First-principles data

Within PBE+D3(BJ), zinc blende BP in No. 216 (under uniaxial strain of +1% in the [111] direction) is found to have an energy relative to the unstrained cell of 1.446 meV/atom and a uniaxial stress, positive in tension of 4.148 GPa.
the beryllium zinc selenide BeZnSe2 in No. 160 (+1.5% (0001) biaxial strain) was studied in GGA-PBEsol (remark: without LO-TO splitting), where its highest zone-center phonon frequency equals 511 cm⁻¹.
Cs2AgSbCl6 double perovskite in No. 225 (+2.4% (111) biaxial strain) was studied in r²SCAN, where its volume equals 31 Å³ per atom. In experiments on unstrained Cs2AgSbCl6 (Fm-3m), the volume is 30.32 Å³/atom (213 K, diffraction).
3R-CuInO2 (at 1.5 GPa) was studied in HSEsol, where its computed smallest direct gap equals 2.682 eV.